In₄Au₄BiSb₃ (P-43m); HSE03; average volume per atom 25.6 Å³ per atom
Sr₂ScWS₃O₃ (Cm); r²SCAN+D3(BJ)-ATM (remark: doubtful: a missing or small moment may come from starting with too little spin, or none); density of states N(E) averaged over approximately EF ± 0.2 eV 0.253 states/eV per atom
tetragonal platinum monosulfide, -1.5% (100) biaxial strain; MS-PBEl; average volume per atom 18.2 Å³ per atom [experimental value: unstrained PtS (P42/mmc): volume = 18.36 Å³/atom (diffraction)]
kesterite-type CZGS, +3% (100) biaxial strain; PBEsol; strain energy per atom 9.881 meV atom⁻¹; mean in-plane stress (negative in compression) 2.850 GPa
aluminum monoxycarbide (P-4m2), -1% (001) biaxial strain; PBEsol; min. optical phonon freq. at Γ (imag. as negative) 295.5 cm⁻¹; mean κ_lat (T = 300 K) 56.29 W/(m·K); lattice thermal conductivity perpendicular to the c axis at 300 K 62.93 W/(m·K); c-axis phonon thermal conductivity κph at T = 300 K 43.01 W/(m·K); directionally averaged lattice thermal conductivity at 300 K without isotope scattering 56.41 W/(m·K)
GeSnO₄ (Cmmm); r²SCAN; mass per unit volume 6.593 g cm⁻³; avg. NN distance rNN 1.924 Å; a 6.437 Å; unit-cell edge length b 6.551 Å; lattice constant c 3.050 Å; average distance from the Sn site to its 6 nearest neighbors 2.046 Å
Cr₂Ta₂C₃ (C2/m); PBEsol; min. optical phonon freq. at Γ (imag. as negative) 133.8 cm⁻¹
AgScI₄ (I-4), pressurized to 3 GPa; r²SCAN+D3(BJ)-ATM; average volume per atom 34.7 Å³ per atom
ZrPd3Au2 (Cmmm), +1% biaxial strain in the (001) plane; MACE-MPA-0 (machine-learned potential); min. optical phonon freq. at Γ (imag. as negative) 74.27 cm⁻¹
CuAuCdSnTe₄ (I-4); r²SCAN+rVV10; formation energy -0.20 eV atom⁻¹
magnesium nitride (P6₃/mmc), -1.5% (0001) biaxial strain; PBEsol; average volume per atom 12.3 Å³ per atom
AuMg3Zn2 (Amm2); r²SCAN (remark: without LO-TO splitting); maximum zone-center phonon frequency (no LO-TO splitting) 312 cm⁻¹
NiAgAl₂ (R3m); r²SCAN; min. optical phonon freq. at Γ (imag. as negative) 75.53 cm⁻¹
LaHBr₂ (R3m); HSE06+BSE (remark: doubtful); lowest direct exciton binding energy 0.830 eV; lowest optically allowed excitonic transition energy 4.184 eV; 589 nm refractive index with excitonic contributions included 2.193
Ca₂Ag₃ (P-3m1); HISS; min. optical phonon freq. at Γ (imag. as negative) 60.42 cm⁻¹
AgCuO₂ (Pmmm); r²SCAN; density of states N(E) averaged over approximately EF ± 0.2 eV 0.469 states/eV per atom; mean Fermi speed 2.924 10⁵ m/s; free-carrier plasma energy averaged over all directions 3.060 eV; orientationally averaged ρλ figure of merit 16.62 10⁻¹⁶ Ω m²
boron nitride (Fmm2), pressurized to 2 GPa; GW (G₀W₀@HSE06); theoretical smallest direct gap 6.854 eV [experimental value: BN (hexagonal (h-BN), P63/mmc): smallest direct gap = 6.4 eV (film, 300 K, photocurrent spectroscopy)]
MgPtCuTl (F-43m); WC; density of states N(E) averaged over approximately EF ± 0.2 eV 0.312 states/eV per atom; mean Fermi speed 10.68 10⁵ m/s
MnFeInGa (Pmmm), -2% biaxial strain in the (010) plane; HSE06 (remark: without LO-TO splitting); maximum zone-center phonon frequency (no LO-TO splitting) 222 cm⁻¹
Be₂HgZnTe₄ (P3m1); HISS+SOC; theoretical electronic band gap 1.53 eV
AlBAsSb (Pmm2), +1% biaxial strain parallel to (001), zero out-of-plane strain; r²SCAN; avg. NN distance rNN 2.316 Å; distance from arsenic to the closest atom in its first coordination shell 2.244 Å; maximum distance from As to its first-shell neighbors 2.444 Å
HfTi₃Si₂C₆ (P3m1), +0.75% (0001) biaxial strain; r²SCAN (remark: doubtful); mean clamped-ion dielectric constant 13.39; isotropically averaged refractive index n(λ → ∞) 3.660
L21 Co₂MnSb; SCAN+rVV10; magnetic moment 1.50 Bohr magnetons per atom
RuCo₂Ag (P3m1); PBEsol+SOC; magnetic moment 0.75 Bohr magnetons per atom
Ta₂TiCo₉ (P-3m1); MACE-MPA-0 (machine-learned potential); Hill shear modulus 103.6 GPa; VRH-averaged elastic modulus E 269.0 GPa; frequency of the highest optical mode at Γ in the computed cell 279.9 cm⁻¹; alloy formation enthalpy from the Pm-3m parent compounds TiCo₃ and TaCo₃ -2.925 meV atom⁻¹; νH 0.298; isotropic aggregate VP 5.773 km/s
Zr₂SiAsTe₂ (P-4m2), +2.25% (001) biaxial strain; LDA (remark: doubtful: it relaxed to a cell whose proportions differ from the given one's by over 8%); density of states N(E) averaged over approximately EF ± 0.2 eV 0.269 states/eV per atom; strain energy per atom 5.767 meV atom⁻¹; mean in-plane stress (negative in compression) -0.776 GPa
GdFe2 (Fd-3m); r²SCAN (remark: not the ground state); magnetic moment 3.69 Bohr magnetons per atom [experimental value: saturation moment per atom = 1.12 μB (C15)]
GaAlS2Se (Cm), +2.4% uniaxial strain along [010]; r²SCAN; maximum distance from S to its first-shell neighbors 2.331 Å; ⟨ε⊥⟩ -0.491 %
pyrochlore Lu2Ti2O7 (Fd-3m), +0.5% uniaxial strain along [001]; LDA; theoretical electronic band gap 2.49 eV
Cu₃Si₂ (R-3m); HSE06 (remark: without LO-TO splitting); maximum zone-center phonon frequency (no LO-TO splitting) 322 cm⁻¹
Al₅P₃Sb₂ (I-4m2); r²SCAN; B0 74 GPa
MoTiCN (R3m), pressurized to 7.5 GPa; r²SCAN+SOC; theoretical electronic band gap 0.00 eV